NiAs-type molybdenum mononitride [P6₃/mmc, no. 194] was studied in MACE-MPA-0 (machine-learned potential), where its average volume per atom equals 10.3 Å³ per atom. As measured, MoN (P63mc) has a volume of 10.01 Å³/atom (diffraction).

Within EAM (force field), tetragonal CoAg [P4/mmm, no. 123] is found to have an average volume per atom of 14.3 Å³ per atom.

rhombohedral GeBi₂Te₄ [R3m, no. 160] was studied in rVV10, where its average volume per atom equals 34.3 Å³ per atom. In experiments on GeBi2Te4 (R-3m), the volume is 29.61 Å³/atom (diffraction).

CsLiTeO4 [I-4] was studied in SevenNet-0+D3(BJ) (machine-learned potential), where its average volume per atom equals 20.5 Å³ per atom.

Within DFT-PBE, Nb3CN2 [Amm2] is found to have an average volume per atom of 11.8 Å³ per atom.

Within PET-OMAD-S (machine-learned potential), orthorhombic PdNiSi₂ [Pmn2₁, no. 31] is found to have an average volume per atom of 13.3 Å³ per atom.

TiNbO4 [I-4m2] was studied in PET-OMat-S (machine-learned potential), where its average volume per atom equals 12.9 Å³ per atom.

tetragonal YRh₂Ge₂ [I4/mmm, no. 139] was studied in DFT-r2SCAN, where its average volume per atom equals 17.4 Å³ per atom. Experimentally, it has a volume of 17.18 Å³/atom (diffraction).

Within DFT-PBE, WC-type niobium(III) nitride is found to have an average volume per atom of 10.9 Å³ per atom. As measured, it has a volume of 10.44 Å³/atom (diffraction).

cubic Si₅C₃ [P4̄3m, no. 215] was studied in DFT (LDA), where its average volume per atom equals 12.4 Å³ per atom.

SiSn [P63/mmc] was studied in PET-OMat-S (machine-learned potential), where its average volume per atom equals 27.9 Å³ per atom.

Within PET-OMat-S (machine-learned potential), orthorhombic FeCoNi₂ [Pmm2, no. 25] is found to have an average volume per atom of 11.0 Å³ per atom.

Within PET-OMAD-S (machine-learned potential), MnP-type palladium monogermanide [Pnma, no. 62] is found to have an average volume per atom of 15.8 Å³ per atom. Experimentally, PdGe (Pnma) has a volume of 15.75 Å³/atom (diffraction).

Within DFT-PBEsol, FeB-type hafnium monosilicide [Pnma, no. 62] is found to have an average volume per atom of 16.7 Å³ per atom. When it is measured, the volume is 16.97 Å³/atom (diffraction).

Within DFT-PBE, rhombohedral lithium metaniobate [R3c, no. 161] is found to have an average volume per atom of 10.9 Å³ per atom. When it is measured, the volume is 10.62 Å³/atom (293 K, diffraction).

monoclinic Hg₃Zn₃Te₄Se₂ [Cm, no. 8] was studied in DFT-PBEsol, where its average volume per atom equals 29.2 Å³ per atom.